First-principles data

When SrCu2Cd(CN)6 (space group P1) is calculated with r²SCAN, the calculated minimum direct band gap is 3.14 eV. We ran HSE06 on trigonal RaCa₅Bi₄ (space group #164) and found that its calculated minimum direct band gap is 1.27 eV. When sulvanite Cu₃NbSe₄ (space group #215) is calculated with HSE06, the calculated minimum direct band gap is 2.74 eV. In the lab, it shows a smallest direct gap of 2.45 eV (powder, optical absorption). We ran HSE06 on rhombohedral TlReF₆ (space group #166) and found that its calculated minimum direct band gap is 1.89 eV. When orthorhombic Eu₂SiO₄ (space group #40) is calculated with r²SCAN, the calculated minimum direct band gap is 0.32 eV. As measured, Eu2SiO4 (P21/c) has a band gap of 2.5 eV (295 K, optical absorption edge). We ran HSE06 on tetragonal TlCdF₃ (space group #99) and found that its calculated minimum direct band gap is 5.39 eV. When orthorhombic BiIrS (space group #29) (no spin) is calculated with r2SCAN+rVV10, the calculated minimum direct band gap is 1.20 eV. When hexagonal SrBe₃O₄ (space group #190) is calculated with HSE06, the calculated minimum direct band gap is 5.72 eV. We ran HSE06 on Hg2S (space group Pnma) and found that its calculated minimum direct band gap is 1.35 eV. We ran r2SCANh on orthorhombic MnCrO₄ (space group #29) and found that its calculated minimum direct band gap is 1.43 eV and its density is 4.93 g cm⁻³. We ran HSE06 on tetragonal KAgH₂ (space group #140) and found that its calculated minimum direct band gap is 2.69 eV. We ran HSE06 on orthorhombic Bi₂HgSe₄ (space group #36) and found that its calculated minimum direct band gap is 1.43 eV.